## Cu5Au6 in Immm
LDA results
atomic volume: 14.5 Å^3/atom

## Bi2(SeO3)2(SeO4) in C2/c
HSE06 results
atomic volume: 15.6 Å^3/atom
experiment: volume 14.59 Å³/atom (173 K, diffraction)

## YCo2Ge2 in I4/mmm
r2SCAN results
atomic volume: 15.8 Å^3/atom

## Ag4Cd3Sn2Se9 in P1, spin-restricted
r²SCAN+rVV10 results
atomic volume: 27.7 Å^3/atom

## Li3Pt in Fm-3m
r2SCAN results
atomic volume: 13.7 Å^3/atom

## BiGaTe in Pnma
r²SCAN+rVV10 results
atomic volume: 31.2 Å^3/atom

## LaGeS3 in P21/c
r²SCAN+rVV10 results
atomic volume: 23.6 Å^3/atom

## EuPd3B in Pm-3m
r2SCAN results
atomic volume: 16.3 Å^3/atom
experiment: volume 14.78 Å³/atom (diffraction)

## In12NbSb3O28 in C2/m
HSE06 results
atomic volume: 12.1 Å^3/atom

## TlCu2O2 in Imma
r2SCAN results
atomic volume: 15.0 Å^3/atom
experiment: volume 14.99 Å³/atom (diffraction)

## Cs2SiF6 in Fm-3m
r²SCAN+rVV10 results
atomic volume: 18.7 Å^3/atom
experiment: volume 19.52 Å³/atom (diffraction)

## Ca12Fe4Al4Zr7TiSi4O48 in P1
r²SCAN+U results
atomic volume: 12.2 Å^3/atom